DFT results

compound  space group  case  theory  computed E_g^dir [eV]  experimental value
rutile stannic oxide (100) surface  -  4.8 Å film  HSE06@PBE  3.401  SnO2 (P42/mnm): band gap 3.6 eV (n-type)
monoclinic indium monoselenide  -  2D slab, 2 layers  HSE06@PBE  2.271  bulk InSe (rhombohedral, R3m): smallest direct gap 1.35 eV
CdZn4Se5  R3m  (11-20) surface, 6.1 Å film  DFT (LDA)  1.767  Cd0.2Zn0.8Se (alloy, zincblende, F-43m): band gap 2.37 eV (film, 300 K, spectroscopic ellipsometry)
tetragonal barium tetrafluorostannate  -  -  PBEsol+D3  3.461  -
wurtzite indium(III) arsenide (11-20) surface  P63mc  10.7 Å film  DFT (r2SCAN)  1.143  InAs (wurtzite, P63mc): band gap 0.44 eV (nanostructure, 300 K, polarized photocurrent spectroscopy)
AlAs2Ga (100) surface  Pmn21  12.2 Å film  DFT (r2SCAN)  1.321  -
MoSe4W  Pmma  -  HSE06@PBE  1.530  MoSe4W (alloy, P63/mmc): smallest direct gap 1.6 eV (80 K, reflectance)
SnSiO4  I-4  (100) surface, 10.5 Å film  HSEsol  4.292  -
SnGe  Pmna  (100) surface, 6.4 Å film, hydrogen-capped  DFT-PBEsol  1.149  -
wurtzite cadmium telluride (10-10) surface  -  7.9 Å film  HSE03  2.010  CdTe (P63mc): band gap 1.47 eV (film, UV-Vis absorption)
S3SeW2  P2/m  2D slab, 1 layer  hybrid DFT (HSE06)  2.380  -
CCaFKO3 (11-20) surface  P-6m2  12.9 Å film  DFT-PBE  3.965  -
CuITe2  P21/c  -  RPBE  0.895  optical gap 1.2 eV (single crystal, 298 K, spectral reflectance)
GeSi (11-20) surface  P3m1  6.0 Å film, hydrogen-capped  RPBE  1.672  -
quartz (silicon dioxide)  P3221  (0001) slab, 5.5 Å film  HSE06@PBE  5.543  bulk SiO2 (P42/mnm): optical gap 8.75 eV (single crystal, 290 K, optical absorption threshold)
Na2Mg2SbAs  Pmma  -  hybrid DFT (HSE06)  1.712  -